* HfTiC [R3m], under +0.5% of biaxial strain in the (0001) plane: revTPSS DOS within ~0.4 eV of E<sub>F</sub> 0.557 states/eV per atom
* ordered Mg<sub>0.4</sub>Zn<sub>0.6</sub>O [Cm], gold replacing magnesium (Au<sub>Mg</sub>) (site 2 of 2), Au doping level: 16.7%: r2SCAN unit-cell parameter a 10.85 Å, length of lattice vector b 3.249 Å, lattice constant c 8.003 Å, ⟨d<sub>NN</sub>⟩ (dopant site, 4-fold coordination) 2.250 Å, relative change in volume per atom 2.018 %
* Rh<sub>3</sub>Si<sub>2</sub> [P-3m1]: PBEsol enthalpy of formation -0.86 eV/atom
* MgSn<sub>2</sub>GeO<sub>4</sub>, two-dimensional crystal: LDA (remark: doubtful) electron affinity 3.11 eV
* Sc<sub>2</sub>GeSiO<sub>7</sub> [Cm]: SevenNet-0+D3(BJ) (machine-learned potential) volume 12.1 Å³/atom
* BiSbSe<sub>2</sub>Te [R3m], two-dimensional crystal, 1 layer thick: HSE06@PBE electron affinity 4.42 eV
* (001) NbW<sub>2</sub> surface [I4/mmm], 14.5 Å slab: PBE mean distance to the closest neighbouring atom 2.723 Å, slab thickness d between the centres of the outermost atoms 12.56 Å, minimum interatomic distance 2.678 Å
* Sn<sub>2</sub>GeZnO<sub>4</sub> [Pm], two-dimensional crystal, 2L: HSE06@PBE theoretical minimum vertical band gap 2.144 eV
* (001) bcc elemental iron surface, 12.7 Å slab: EAM (force field) surface energy σ 2.46 J m-2 [measured: Fe (Im-3m): mean surface energy = 1.95 J/m² (in ultra high vacuum or helium)]
* CsO3Cl [Pmn21], (100) surface, 13.1 Å film: HSE06@PBE ionization energy 7.37 eV
* ordered Zr<sub>0.5</sub>Ti<sub>0.5</sub>N [R-3m]: PBE DOS within ~0.2 eV of E<sub>F</sub> 0.388 states/eV per atom
* AgAl<sub>3</sub> [C2/m], cadmium replacing silver (Cd<sub>Ag</sub>), site fraction 1/9: PET-MAD-S 1.6 (machine-learned potential) energy of substitution 0.33 eV
* ordered Ge<sub>0.875</sub>Si<sub>0.125</sub> [P3m1]: PBEsol unit-cell parameter a 3.977 Å, lattice constant c 13.05 Å
* ordered In<sub>1.5</sub>Al<sub>0.5</sub>O<sub>3</sub> [R3], cadmium replacing indium (Cd<sub>In</sub>) (site 1 of 3), site fraction 1/12: LDA total spin moment m<sub>s</sub> of the cell 0.999 μ_B, highest spin moment of any atom 0.121 μ_B
* Ba<sub>2</sub>TiNbO<sub>6</sub> [P4/mmm]: PBE volume 13.6 Å³/atom
* (010) TaW surface [Cmmm], 6.9 Å slab: PBEsol DOS within ~0.2 eV of E<sub>F</sub> 0.865 states/eV per atom
* (110) BeZnO<sub>2</sub> surface [I-42d], 9.0 Å slab: LDA electron affinity 4.00 eV
* (100) ordered In<sub>0.6</sub>Al<sub>0.4</sub>As<sub>0.4</sub>Sb<sub>0.6</sub> surface [Imm2], 8.9 Å slab: r2SCAN (remark: doubtful: it includes the strain energy of another functional's geometry) surface energy σ 0.54 J m-2
* (110) zinc blende Si<sub>0.5</sub>Ge<sub>0.5</sub> surface, 13.8 Å film with H-terminated surfaces: HSE06@PBE theoretical minimum vertical band gap 1.497 eV
* CsMnSb [P4/nmm]: PBEsol+U highest spin moment of any atom 4.365 μ_B [measured: ordered moment = 4.31 μB (for Mn, at 10 K, by neutron diffraction)]
* In<sub>2</sub>Al<sub>5</sub> [C2/m]: PET-OMat-S (machine-learned potential) volume 20.3 Å³/atom
* stishovite (silicon(IV) oxide), (001) surface plane, 4.0 Å slab: LDA electron affinity 5.21 eV [measured: SiO2 (amorphous): electron affinity = 0.9 eV (298 K)]
* tin difluoride (SnF<sub>2</sub>) [P4<sub>1</sub>2<sub>1</sub>2], (001) surface plane, 10.6 Å slab: PBEsol ionization energy 5.64 eV
* ordered Cd<sub>0.5</sub>Zn<sub>0.5</sub>Te<sub>0.25</sub>Se<sub>0.75</sub> [R3m]: PW91 (remark: doubtful: it includes the strain energy of another functional's geometry) energy of mixing ΔE<sub>mix</sub> (reference states: CdZnTe<sub>2</sub> and CdZnSe<sub>2</sub>, both in space group R3m) 31.81 meV atom⁻¹